[DFT (PBEsol)] CuSn2ZrN (P4/mmm, tetragonal): average volume per atom = 18.3 Å³ per atom
[DFT (r2SCAN)] ZrZn5 (Cmmm): formation energy from the elements = -0.19 eV per atom
[DFT (PBEsol)] aluminum diboride (P6/mmm, hexagonal), +2.4% uniaxial strain along [11-20], other dimensions held (remark: doubtful; without LO-TO splitting): ω_max(Γ) = 959 cm-1; vs experiment: unstrained AlB2 (hexagonal AlB2-type, P6/mmm): highest zone-centre phonon = 980 cm⁻¹ (Raman scattering)
[DFT (r2SCAN)] PdTa2 (Fmmm, orthorhombic): average volume per atom = 16.7 Å³ per atom
[SevenNet-l3i5 (machine-learned potential)] RbF2 (I4/mmm, tetragonal), +2% uniaxial strain along [100]: energy relative to the unstrained structure = 0.790 meV atom⁻¹, applied uniaxial stress (σ > 0 for tension) = 0.638 GPa
[DFT (PBEsol)] AgZnCo4Zr4 (C2/m, monoclinic): bulk modulus B = 158 GPa
[DFT (r2SCAN)] Hg2Rb2TeSe (C2/m, monoclinic) (remark: doubtful): directionally averaged hole effective mass (harmonic mean) = 1.608 m_e
[AM05] cubic zirconium carbide: average volume per atom = 12.7 Å³ per atom; vs experiment: volume = 12.98 Å³/atom (298 K, diffraction)
[RPA@r2SCAN] InYO2 (R-3m): formation energy from the elements = -1.86 eV per atom
[DFT (r2SCAN)] TaIn3S4 (I-43m, cubic): mass density = 4.866 g/cm³, mean distance to the closest neighbouring atom = 2.591 Å, a = 7.641 Å, mean In-site bond distance (CN = 4) = 3.120 Å
[DFT (PBEsol)] Au3Pt2 (R-3m, rhombohedral): average volume per atom = 16.1 Å³ per atom
[DFT (PBEsol)] InNaK2Br4 (P2/m, monoclinic): conduction-band effective mass = 0.55 m_e